Computed values

r2SCAN+D3(BJ) predicts that rhombohedral tungsten disulfide (+1% [0001] uniaxial strain) has a harmonic mean of the directional hole effective masses of 0.667 m₀, an elastic strain energy of 0.261 meV per atom and an axial stress under uniaxial loading (tensile positive) of 0.447 GPa. Experimentally, WS2 (single layer, P63/mmc) has a hole mass of 0.39 m_e (monolayer, film, 300 K, parabolic fit of ARPES bands).

GGA-PBE predicts that Sr₃PbTi₂O₉ [P4/mmm, No. 123] has an average volume per atom of 13.4 Å^3/atom.

r2SCAN+rVV10 predicts that Cd2GeSiO6 [R3] has an average volume per atom of 10.7 Å^3/atom.

rSCAN gives B₂NP [Cmm2, No. 35] an electron effective mass of 0.41 m₀.